Calculated properties

Al₇BN₈ in Pm by HSE06@PBE -> calculated Eg (direct) 5.656 eV
Cs2HgTe in Fm-3m by PBEsol -> G_Hill 6.90 GPa, Young's modulus E in the Hill approximation 17.75 GPa, C11 18.34 GPa, C12 11.55 GPa, C44 11.06 GPa
NiSi in Pmmn by PBEsol -> frequency of the lowest Γ-point optical mode (negative values denote imaginary frequencies) 179.2 cm^-1
CrSi2 in P6422 by WC -> formation energy per atom -0.42 eV atom⁻¹; vs measured: formation enthalpy = -100.5 kJ/mol, or -0.3472 eV/atom (hexagonal, 298 K)
S₂W in P6₃/mmc, +3% biaxial strain in the (0001) plane by GW (G₀W₀@PBE) -> calculated bandgap 1.09 eV; vs measured: unstrained S2W (P63/mmc): band gap = 1.35 eV (indirect)
Co₃Fe in Cmmm, +2.4% biaxial strain in the (001) plane, other dimensions held by revTPSS -> net magnetization 1.92 μ_B/atom
SrCaAl2O6 in P4/mmm, +0.75% uniaxial strain along [001] by LDA -> calculated bandgap 0.00 eV
As₂Ga₃P in Pmm2, +3% biaxial strain in the (100) plane, other dimensions held by PBEsol -> average distance from each atom to its closest neighbor 2.442 Å, min. P–1NN distance 2.415 Å, distance from P to its farthest first-shell neighbor 2.431 Å
NbWS4, sheet, +3.6% biaxial strain in its plane by LDA (VWN) -> average DOS within approximately ±0.2 eV of the Fermi level 0.408 states/eV per atom
HfO₆SnSr₂ in I4/m, -1.5% biaxial strain in the (001) plane by PET-OMat-S (machine-learned potential) -> energy difference ΔE with respect to the unstrained lattice 5.427 meV/atom, mean biaxial stress (tension positive) -4.282 GPa
orthorhombic perovskite F₃NaZn by PBE -> average volume per atom 12.2 Å^3/atom; vs measured: volume = 11.72 Å³/atom (293 K, diffraction)
O₅SnW in Cm by HSE06 -> calculated Eg (direct) 3.673 eV
Al₆Cu₂Ir in P2/m, at 4 GPa by PBEsol -> average volume per atom 15.8 Å^3/atom
Cu₃IrTi₄ in P4/mmm by RPBE -> average DOS within approximately ±0.2 eV of the Fermi level 1.245 states/eV per atom
SeTe₅Zn₆ in Cm by r2SCAN (remark: doubtful: it includes the strain energy of another functional's geometry) -> formation energy per atom -0.61 eV atom⁻¹
PtNiCu2Al4 in Pmmm by PBE -> average volume per atom 13.4 Å^3/atom
3C-CSi in F4̄3m, +3% biaxial strain in the (110) plane by PBEsol -> average volume per atom 10.9 Å^3/atom; vs measured: unstrained CSi (F-43m): volume = 10.35 Å³/atom (diffraction)
SnGeSi4 in Imm2 by PET-MAD-S 1.6 (machine-learned potential) -> average volume per atom 22.8 Å^3/atom
BiNbO₈Si₂ in I4̄m2, +0.75% uniaxial strain along [001] by PBEsol -> calculated Eg (direct) 0.948 eV
InAl2As3 in P3m1 by HSE06@PBE -> calculated bandgap 1.33 eV
Sb in Pm-3m, started as Pm-3m by r2SCAN+D3(BJ) (remark: doubtful) -> average DOS within approximately ±0.4 eV of the Fermi level 0.461 states/eV per atom
MnNi₂O₄ in Fd3̄m by PBE+U -> formation energy per atom -1.38 eV atom⁻¹
Co₄Ge₃Si in R3 by r2SCAN (remark: without LO-TO splitting) -> highest-frequency Γ mode without LO–TO splitting 395 cm^-1
Al₂SSe, ultrathin sheet, +6% biaxial strain in its plane by revPBE (remark: doubtful) -> harmonic average of the effective mass of holes over crystal directions 1.788 mₑ
CuO₄PbTi in I4mm by PBE+U -> average DOS within approximately ±0.2 eV of the Fermi level 0.140 states/eV per atom
Ba₄O₁₀PtTi₂ in Cmce by optB88-vdW -> calculated bandgap 2.03 eV
O₂Zr in P4₂/nmc, -1.2% biaxial strain in the (001) plane by PBEsol -> frequency of the lowest Γ-point optical mode (negative values denote imaginary frequencies) 140.2 cm^-1
AuAg3 in Pmmn, -1.2% uniaxial strain along [010] by PBEsol -> distance from Ag to its farthest first-shell neighbor 2.893 Å, avg. transverse strain εT 0.437 %
AlN₄Sc₂Y in Cm, +0.75% biaxial strain in the (100) plane by r2SCAN -> distance from Al to its farthest first-shell neighbor 2.176 Å, ε⊥ (normal to the (100) plane) -0.296 %
Mo₂SSe₇W₂ in P3m1, -2.4% biaxial strain in the (0001) plane by PBE+D3(BJ) -> lattice parameter along the a axis 3.185 Å, unit-cell edge length c 25.59 Å, crystal density 8.456 g/cm³, average distance from each atom to its closest neighbor 2.498 Å, min. S–1NN distance 2.398 Å, distance from S to its farthest first-shell neighbor 2.398 Å
LuO₃Sc in P3m1 by PBEsol -> G_Hill 39.21 GPa, Young's modulus E in the Hill approximation 109.3 GPa, C11 288.1 GPa, C12 171.1 GPa, C13 117.4 GPa, C33 202.6 GPa
AuCuSn₂ in P3̄m1 by AM05+SOC -> average DOS within approximately ±0.2 eV of the Fermi level 0.323 states/eV per atom, average vF 11.20 10⁵ m/s